Computed values

PBEsol gives PbCl2-type BaCl₂ (+0.75% isotropic strain within the (100) plane) a lattice parameter a of 7.724 Å, a unit-cell parameter b of 4.721 Å, a cell length c of 9.430 Å, a calculated density of 4.022 g/cm3, an average nearest-neighbour interatomic distance of 3.101 Å and a shortest Ba nearest-neighbour distance of 3.058 Å. Experimentally, BaCl2 (Pnma) has a = 7.865, b = 4.731, c = 9.421 Å (quoted from Brackett et al., on the paper's own axes). Experimentally, unstrained BaCl2 (Pnma) has a density of 3.9 g/cm³ (given as relative density).

PBE predicts that AuBe5-type ZrNi5 (space group F-43m) (-2.4% biaxial strain in the (111) plane) has a lattice parameter a of 6.642 Å, a calculated density of 8.732 g/cm3, an average nearest-neighbour interatomic distance of 2.448 Å, a shortest Ni nearest-neighbour distance of 2.299 Å, a largest Ni–ligand distance in the first coordination shell of 2.946 Å and a strain component in the direction normal to (111) of 1.967 %. Measurements on unstrained ZrNi5 (C15b, F-43m) find a = 6.702 Å.

PBE predicts that La₃Ti₂N₃O₄ (space group I4̄m2) has a lattice parameter a of 3.946 Å, a cell length c of 20.78 Å, a calculated density of 6.346 g/cm3 and an average nearest-neighbour interatomic distance of 2.156 Å.

PBEsol predicts that the lutetium yttrium nitride LuYN₂ (space group P6̄m2) (pressure: 5 GPa) has a lattice parameter a of 3.889 Å, a cell length c of 4.745 Å, a calculated density of 7.800 g/cm3 and an average nearest-neighbour interatomic distance of 2.245 Å.

r2SCAN gives ordered Hg₀.₅Zn₀.₅Se (space group P3m1) (+1% isotropic strain within the (0001) plane) a lattice parameter a of 4.211 Å, a cell length c of 27.50 Å, a calculated density of 6.669 g/cm3, an average nearest-neighbour interatomic distance of 2.529 Å, a shortest Zn nearest-neighbour distance of 2.437 Å and a largest Zn–ligand distance in the first coordination shell of 2.539 Å.

PBEsol predicts that ordered Ta₀.₅Nb₀.₅C (space group R3̄m) (+1.5% [0001] uniaxial strain) has a lattice parameter a of 3.130 Å, a cell length c of 15.64 Å, a calculated density of 11.18 g/cm3, an average nearest-neighbour interatomic distance of 2.223 Å, a shortest Nb nearest-neighbour distance of 2.239 Å and a largest Nb–ligand distance in the first coordination shell of 2.239 Å.

PBE gives ordered Sn₀.₂Si₀.₈C (space group R3m) a lattice parameter a of 3.192 Å, a cell length c of 39.45 Å, a calculated density of 4.165 g/cm3 and an average nearest-neighbour interatomic distance of 1.911 Å.

PBEsol predicts that O3-type NaCoO₂ has a lattice parameter a of 2.890 Å, a cell length c of 15.38 Å, a calculated density of 5.100 g/cm3, an average nearest-neighbour interatomic distance of 2.023 Å and a shortest interatomic distance involving Co of 1.925 Å. As measured, it has a = 2.888, c = 15.599 Å (rhombohedral layered, 300 K, hexagonal setting, powder XRD).